We ran DFT-LDA on ordered MgS0.25Te0.75 (Cm, no. 8) (-2% biaxial strain in the (001) plane) and found that its volume is 29 Å3/atom.

When TaNbV3 (Cm) (at 6 GPa) is calculated with DFT (PBEsol), the density of states within about 0.2 eV of the Fermi energy is 1.483 states/eV per atom.

When RbK3Na2P2 (P3m1) is calculated with r2SCAN meta-GGA, the lowest Γ-point phonon frequency excluding acoustic modes (imaginary reported as negative) is 59.99 cm-1.

When BaNa4Sb2 (R-3m, no. 166) is calculated with GW (G₀W₀@PBEsol), the calculated bandgap energy is 1.4 eV.

When gamma-GaSe (R3m) is calculated with HSE06+D3, the calculated bandgap energy is 1.9 eV. In the lab, GaSe (R3m) shows a band gap of 2.01 eV (295 K, photoluminescence peak).

When PdRhTi4 (P4/mmm, no. 123) is calculated with r2SCAN+SOC, the calculated bandgap energy is 0.0 eV.

When GaAuCa2 (Fm-3m, no. 225) is calculated with HSE06 hybrid DFT (remark: without LO-TO splitting), the highest phonon wavenumber at q = 0 (without LO–TO splitting) is 198 cm-1.

We ran r2SCAN meta-GGA on Tl2CdZnF6 (Fm-3m) and found that its lowest Γ-point phonon frequency excluding acoustic modes (imaginary reported as negative) is 41.03 cm-1.

When ordered Ba0.5Ca0.5N2 (C2, no. 5) (-1% biaxial strain in the (001) plane) is calculated with HSE06 hybrid DFT (remark: doubtful: the k-mesh, or the interpolation on it, may be too coarse), the lowest Γ-point phonon frequency excluding acoustic modes (imaginary reported as negative) is 124.4 cm-1.

When ordered Si0.5Sn0.5 (Pmma, no. 51) (at 8 GPa) is calculated with r2SCAN meta-GGA, the length of lattice vector a is 4.022 Å, the lattice parameter b is 4.124 Å, the c-axis length is 5.873 Å, the ρ is 5.005 g/cm^3, the mean nearest-neighbor separation is 2.432 Å and the minimum first-shell distance around Si is 2.349 Å.

When SnInPd (Cmmm, no. 65) is calculated with PET-MAD-S 1.6 (machine-learned potential), the volume is 21 Å3/atom.

We ran r2SCAN meta-GGA on MnCa2O3 (Immm, no. 71) and found that its net spin moment is 0.0 μ_B/atom.

We ran HSE06 hybrid DFT on LaSn2Ge2 (P-3m1) (on the lattice of LaGa2Ge2) and found that its density of states within about 0.2 eV of the Fermi energy is 0.440 states/eV per atom.

When Y4Te3Se2S2 (C2, no. 5) is calculated with TM, the heat of formation is -1.7 eV per atom.

When NbMoSe3Te (P3m1) (-1% biaxial strain in the (0001) plane) is calculated with r2SCAN+D3(BJ), the length of lattice vector a is 3.406 Å, the c-axis length is 13.16 Å, the ρ is 6.946 g/cm^3, the mean nearest-neighbor separation is 2.588 Å, the minimum first-shell distance around Mo is 2.533 Å and the maximum first-shell Mo–neighbour separation r_max is 2.708 Å.

We ran PBE0 on HgO (Pm-3n) (on the lattice of CdO) (remark: doubtful: the k-mesh, or the interpolation on it, may be too coarse) and found that its calculated smallest valence-to-conduction band gap at the same k-point is 0.720 eV.

We ran HSE06 hybrid DFT on Mo2Ti3Ge3C8 (P3m1, no. 156) (on the lattice of Ti3Mo2Si3C8) and found that its density of states within about 0.4 eV of the Fermi energy is 0.212 states/eV per atom.

When Ge2SnS2Se (Cm, no. 8) is calculated with SOGGA, the volume is 21 Å3/atom.

We ran DFT (PBEsol) on ScSbO4 (P2/c) and found that its calculated smallest valence-to-conduction band gap at the same k-point is 2.918 eV.

When TiHfMg2N4 (P2/m, no. 10) is calculated with HSE06 hybrid DFT, the calculated bandgap energy is 1.6 eV.

When MgCs2I4 (I4/mmm, no. 139) is calculated with DFT (PBEsol), the G_Hill is 4.89 GPa, the modulus of elasticity (Hill average) is 13.09 GPa, the C11 is 26.49 GPa, the C12 is 5.57 GPa and the C13 is 7.62 GPa.

When Ag4NaCl5 (I4/mmm, no. 139) (+1.5% uniaxial strain along [001], other dimensions held) is calculated with GFN1-xTB (tight binding), the calculated bandgap energy is 2.1 eV.

We ran PET-OMAD-S (machine-learned potential) on Zr4CP3 (Pm-3m, no. 221) and found that its θD from elastic constants is 461.6 K.

When VTe2 (R3m) is calculated with r2SCAN+D3(BJ)-ATM, the net spin moment is 0.3 μ_B/atom.

When D022 Ni3Nb is calculated with SG4, the calculated bandgap energy is 0.0 eV.

We ran DFT (PBEsol) on GaAlIn2As2Sb2 (Pm, no. 6) and found that its G_Hill is 27.59 GPa, its modulus of elasticity (Hill average) is 70.63 GPa, its Poisson's ratio (Voigt–Reuss–Hill average) is 0.280, its empirical Vickers hardness estimate is 4.166 GPa, its aggregate compressional wave velocity VP is 4.139 km/s and its transverse sound velocity vt of the polycrystalline aggregate is 2.288 km/s.

When ZnHgCd2S4 (Pmm2, no. 25) is calculated with PBEsol+D3(BJ)+U, the volume is 23 Å3/atom.

When AlGaAgNi (F-43m, no. 216) is calculated with GAM, the lowest Γ-point phonon frequency excluding acoustic modes (imaginary reported as negative) is 143.9 cm-1.

We ran DFT-LDA on ordered Ge0.2Si0.8 (I-4m2, no. 119) and found that its volume is 20 Å3/atom.

When Cu3Al (R-3m) is calculated with HSE06 hybrid DFT, the heat of formation is 0.0 eV per atom. Experiment gives Cu3Al (phase not stated) a formation enthalpy of -16.8 kcal/mol (298 K).

When YRu2RhB2 (Cmmm) is calculated with M06-SX, the calculated bandgap energy is 0.0 eV.

We ran r2SCAN meta-GGA on Ca4PBiBr2 (P2/m, no. 10) (remark: doubtful: two programs disagree under PBEsol) and found that its average electronic part of the relative permittivity is 5.778 and its long-wavelength refractive index n∞ averaged over polarisation directions is 2.404.